Simulation summary

Crystal  Space group  System  Method  Remark  Result  experiment
zircon-type ThSiO₄  -  -  DFT-PBEsol  -  E_form -3.42 eV/atom  formation enthalpy = -2118 kJ/mol (by oxide melt solution calorimetry)
BN  P-6m2  sheet, 3 layers  rev-vdW-DF2  -  VBM depth below vacuum 5.96 eV  -
alpha-GaN  -  neutral Ga monovacancy (V_Ga), 36-atom supercell  vdW-DF-cx  -  total spin magnetic moment of the cell 2.967 μ_B; maximum spin magnetic moment on a single atom 0.565 μ_B  -
BiFeO3  R3c  (11-20) surface, 5.5 Å film  DFT-PBEsol  not the ground state  surface energy 0.70 J/m^2  -
SnCSi22  P1  -  DFT (LDA)  doubtful: it relaxed to a cell whose proportions differ from the given one's by over 8%  E_form 0.07 eV/atom  -
SnGeSi₂O₈  P1  -  rSCAN  -  E_form -2.33 eV/atom  -
LaCu₄Ni  Cmmm  -  PET-OMat-S (machine-learned potential)  -  polycrystalline shear wave velocity 2.142 km/s; θ_D from elastic constants 287.6 K  LaCu4Ni (Haucke compound, P6/mmm): Debye temperature = 295 K (polycrystal, calorimetric, low-temperature calorimetry)
WMoTe4  Pmma  sheet, 1 layer  PBE0@PBE  -  E_vac − E_CBM 3.00 eV  -